Simulation summary

Experiment gives unstrained ScAlO3 (Pnma) a volume of 9.30 Å³/atom (293 K, diffraction).
Task: estimate the DFT (PBEsol) result for ScAlO3 (scandium aluminum oxide) (space group R32) (-2% uniaxial strain along [0001]).
Answer: mean atomic volume 10 Å³ per atom

Q: What does DFT-LDA give for As2S2Te (space group I41md)?
A: The computed lowest direct bandgap is 1.385 eV.

Task: estimate the PET-OMat-S (machine-learned potential) result for Hf2NbCN2 (space group Imm2) (remark: without LO-TO splitting).
Answer: highest optical phonon frequency at Γ 623 1/cm

Task: estimate the HSE06@PBE result for cubic perovskite AlBiO3 (at 4 GPa).
Answer: computed electronic band gap 3.1 eV

Task: estimate the DFT-LDA result for SnSiO4 (space group Cmmm) (+1.6% biaxial strain in the (001) plane).
Answer: lowest q = 0 optical phonon frequency ν_opt (minus sign if imaginary) 109.3 1/cm

Q: What does TPSS give for Zn3InScO6 (zinc indium scandium oxide) (space group R3m) (+3% uniaxial strain along [11-20], other dimensions held)?
A: The computed electronic band gap is 1.1 eV.

Q: What does DFT (PBEsol) give for Ge2ZrHfO6 (space group P4/mmm) (remark: doubtful)?
A: The conduction-band effective mass is 0.27 mₑ.

Task: estimate the HSE06@PBE result for SnGeSe2 (space group Pmc21) (+1% uniaxial strain along [100]).
Answer: computed electronic band gap 1.0 eV

Q: What does DFT (PBEsol) give for Sr2H2ClBr (space group P4mm) (remark: without LO-TO splitting)?
A: The highest optical phonon frequency at Γ is 937 1/cm.

In experiments on MgZnO2 (alloy, P63mc), the band gap is 4.5 eV (film).
Q: What does mBJ give for MgZnO2 (space group Cm) (+1.5% biaxial strain in the (001) plane, other dimensions held)?
A: The computed lowest direct bandgap is 3.688 eV.

As measured, TiO2 (Pbca) has a formation enthalpy of -3.254 eV/atom (brookite, 298 K).
Task: estimate the MACE-MPA-0 (machine-learned potential) result for brookite TiO2 (space group Pbca).
Answer: formation energy from the elements -3.2 eV per atom

Q: What does GW (G0W0 from PBE) give for LiScF4 (space group R-3m) (+1.5% shear strain between [0001] and [1-100])?
A: The computed electronic band gap is 10.3 eV.